formula	space group	system	functional	remark	result	measured
ScHgGaAl	Pmmm	-	hybrid DFT (HSE06)	-	DOS near EF (about ±0.2 eV) 0.264 states/eV per atom; average Fermi velocity 9.526 10⁵ m/s; arithmetic mean of the Voigt and Reuss shear moduli 50.37 GPa; aggregate Young's modulus Y (VRH) 125.9 GPa; Poisson's ratio from the Hill-averaged bulk and shear moduli 0.250; vL (polycrystal) 4.437 km/s	-
In3Al2P3As2	Imm2	-2% biaxial strain in the (001) plane	DFT (PBEsol)	-	min. optical phonon freq. at Γ (imag. as negative) 42.83 cm-1	-
CuGeTi	#189	fixed TiPdGe cell	DFT (PBEsol)	-	DOS near EF (about ±0.2 eV) 0.969 states/eV per atom	-
WZn	#11	-	AM05	-	DOS near EF (about ±0.2 eV) 0.319 states/eV per atom	-
Al	-	[001], [110] shear strain component = +1.12%	HSE12s	-	DOS near EF (about ±0.2 eV) 0.351 states/eV per atom; average Fermi velocity 15.82 10⁵ m/s	-
TaPt3Zn2	P4/mmm	-	DFT (PBEsol)	without LO-TO splitting	highest optical phonon frequency at Γ 214 cm-1	-
CoInNiSc	#216	-	hybrid DFT (HSE06)	-	computed bandgap 0.00 eV	-
CaIrSn	#129	(001)-plane biaxial strain: -1.5%	DFT (PBEsol)	without LO-TO splitting	highest optical phonon frequency at Γ 217 cm-1	-
H6IrKLiRb	#216	-	DFT (PBEsol)	-	volume per atom 13.9 A^3/atom	-
MgRuO4	P2/c	-	MACE-MPA-0 (machine-learned potential)	-	volume per atom 11.2 A^3/atom	-
Al3BGaP5	#160	-	DFT (r2SCAN)	-	E_form -0.49 eV atom⁻¹	-
BiS3Sc	#161	-	DFT (r2SCAN)	-	volume per atom 24.0 A^3/atom	-
arsenopyrite-type AsFeTe	-	uniaxial ε_[010] = -3%, ε⊥ = 0	N12	-	min. optical phonon freq. at Γ (imag. as negative) 101.9 cm-1	-
rocksalt CHf	-	(111)-plane biaxial strain: +2%	SG4	-	DOS near EF (about ±0.2 eV) 0.147 states/eV per atom; elastic strain energy 16.10 meV per atom; average in-plane normal stress (+ tensile, − compressive) 10.33 GPa	-
BCuGaNaO4	#82	-	DFT (PBEsol)	doubtful: the gap is so narrow that the bands may be inverted	conduction-band effective mass 0.39 m_0	-
Heusler AlRu2Ti	#225	-	DFT-LDA	-	DOS near EF (about ±0.4 eV) 0.821 states/eV per atom	-
CuCoS2	P21/m	-	GW (G₀W₀@HSE06)	-	computed bandgap 1.80 eV	-
BiInS3	#12	-	r²SCAN+D3(BJ)	-	average Bi-site bond length (5 nearest neighbors) 2.791 Å	-
Au3CuNi6Zn2	#12	-	DFT (PBEsol)	-	volume per atom 12.5 A^3/atom	-
Ti5Fe	P4/mmm	-	DFT-LDA	-	E_form -0.15 eV atom⁻¹	-
GeI3Tl	#148	-	DFT (PBEsol)	-	volume per atom 39.5 A^3/atom	-
In3Ga2Al2N7	I-4m2	-	DFT (PBEsol)	-	volume per atom 12.7 A^3/atom	-
Ta2O5	Cmmm	+1.6% biaxial strain in the (010) plane	DFT (r2SCAN)	doubtful: two programs disagree under PBEsol	min. optical phonon freq. at Γ (imag. as negative) -194.2 cm-1	-
NiSn4	#139	(001)-plane biaxial strain: +2.4%	hybrid DFT (HSE06)	without LO-TO splitting	highest optical phonon frequency at Γ 161 cm-1	-
NaO4Rb2Tc	#82	-	r²SCAN-L	-	conduction-band effective mass 1.74 m_0	-
AsAuSe4	#2	-	r²SCAN+D3(BJ)	-	E_form 0.02 eV atom⁻¹	-
Li2Nb2Se3Te	P3m1	-	hybrid DFT (HSE06)	-	volume per atom 19.0 A^3/atom	-
AlMoRh6	#123	-	DFT (PBEsol)	-	DOS near EF (about ±0.2 eV) 0.651 states/eV per atom; arithmetic mean of the Voigt and Reuss shear moduli 147.8 GPa; aggregate Young's modulus Y (VRH) 375.8 GPa; C11 506.2 GPa; C12 107.2 GPa; C13 203.9 GPa	-
InIr2SiSr2	#99	-	DFT (PBEsol)	-	E_form -0.52 eV atom⁻¹	-
SrYAl4	F-43m	-	DFT-LDA	-	Poisson's ratio from the Hill-averaged bulk and shear moduli 0.207; vL (polycrystal) 6.042 km/s; polycrystalline transverse sound velocity 3.673 km/s; Debye temperature from elastic constants 440.4 K	-
As2Ga3InP2	#6	-	PBEsol+D3(BJ)	doubtful: it includes the strain energy of another functional's geometry	E_form -0.23 eV atom⁻¹	-
SZn	#156	+2.4% biaxial strain in (0001), no Poisson relaxation	DFT (r2SCAN)	-	static k value 9.1	unstrained SZn (F-43m): static permittivity = 8.9 (300 K, oscillator fit to infrared reflectivity)